zirconium nitride (P6_3/mmc, #194) was studied in PBEsol (remark: doubtful), where its mean Fermi velocity equals 4.754 10⁵ m/s.

Within PBEsol, NdO (Fm-3m) is found to have a mean Fermi velocity of 0.768 10⁵ m/s and a largest spin moment on one atom of 3.361 μB.

TaSi (P63/mmc) was studied in r2SCAN (remark: doubtful), where its mean Fermi velocity equals 4.154 10⁵ m/s.

L11 NiCu was studied in revPBE, where its mean Fermi velocity equals 3.348 10⁵ m/s.

L12 ScIn3 was studied in PBEsol (remark: doubtful), where its mean Fermi velocity equals 5.750 10⁵ m/s.

CoCu2Ti (P4mm, #99) was studied in PBEsol, where its mean Fermi velocity equals 2.829 10⁵ m/s.

Within WC, B2 cobalt monosilicide (remark: doubtful) is found to have a mean Fermi velocity of 2.438 10⁵ m/s.

TaNbAsP (Imm2) was studied in PBE (remark: doubtful), where its mean Fermi velocity equals 3.143 10⁵ m/s.

Within LDA, Janus PtSSe is found to have a mean Fermi velocity of 4.345 10⁵ m/s.

Within AM05, PdCoO2 delafossite is found to have a mean Fermi velocity of 5.070 10⁵ m/s.

Within LDA, LiAlPI (R3m, #160) is found to have a mean Fermi velocity of 2.842 10⁵ m/s.

Within PBEsol, hexagonal close-packed magnesium (remark: doubtful) is found to have a mean Fermi velocity of 9.198 10⁵ m/s.

Within revPBE, GaAl2 (I4/mmm, #139) (remark: doubtful) is found to have a mean Fermi velocity of 11.74 10⁵ m/s.

Within PBEsol, BaHfO2 (R3m, #160) is found to have a mean Fermi velocity of 1.978 10⁵ m/s.

Nb2CN (P3m1, #156) was studied in PBEsol (remark: doubtful), where its mean Fermi velocity equals 3.348 10⁵ m/s.

L12 Ni3Fe (Pm-3m, #221) was studied in WC (remark: doubtful), where its mean Fermi velocity equals 2.941 10⁵ m/s.

CrB-type calcium monosilicide was studied in optB88-vdW (remark: doubtful), where its mean Fermi velocity equals 3.495 10⁵ m/s.

Within r2SCAN, D022 vanadium trialuminide is found to have a mean Fermi velocity of 2.245 10⁵ m/s.

Within WC, Ru2GeSi (P4/mmm) (remark: doubtful) is found to have a mean Fermi velocity of 7.826 10⁵ m/s.

Within PBEsol, FePtGa2 (P4/mmm) is found to have a mean Fermi velocity of 4.789 10⁵ m/s, a shear modulus (Hill average) of 55.16 GPa, an elastic constant C11 of 239.5 GPa, an elastic constant C12 of 196.0 GPa, an elastic constant C13 of 174.1 GPa and an elastic constant C33 of 276.2 GPa.

Within PBEsol, LuIn3 (Pm-3m, #221) (remark: doubtful) is found to have a mean Fermi velocity of 7.258 10⁵ m/s.

L10 PdAu was studied in PBE, where its mean Fermi velocity equals 5.098 10⁵ m/s.

Within LDA, cobalt(II) selenide (P4/nmm, #129) is found to have a mean Fermi velocity of 2.278 10⁵ m/s.

titanium monosulfide (P-6m2, #187) was studied in PBE, where its mean Fermi velocity equals 2.517 10⁵ m/s.

Within LDA, β-zirconium monosilicide (remark: doubtful) is found to have a mean Fermi velocity of 4.896 10⁵ m/s.

TiMoN2 (P-3m1, #164) was studied in PBEsol, where its mean Fermi velocity equals 3.598 10⁵ m/s.

As measured, Mn3Ga (I4/mmm) has an ordered moment of 2 μB (powder, for Mn, neutron diffraction). cubic Heusler Mn3Ga was studied in PBEsol (remark: not the ground state), where its mean Fermi velocity equals 1.522 10⁵ m/s, its spin polarisation near the Fermi level equals 28.46 % and its largest spin moment on one atom equals 1.177 μB.

Within PBEsol, PbSn (Pmma, #51) (remark: doubtful) is found to have a mean Fermi velocity of 6.139 10⁵ m/s.

Within r2SCAN, hcp nickel (P6_3/mmc, #194) (remark: doubtful) is found to have a mean Fermi velocity of 2.418 10⁵ m/s.

Within PBE+D3(BJ), InPN2 (P3m1) (remark: doubtful) is found to have a mean Fermi velocity of 4.843 10⁵ m/s.

Within PBE, epsilon-titanium hydride (remark: doubtful) is found to have a mean Fermi velocity of 2.430 10⁵ m/s.

L12 PtCu3 was studied in PBEsol (remark: doubtful), where its mean Fermi velocity equals 5.123 10⁵ m/s.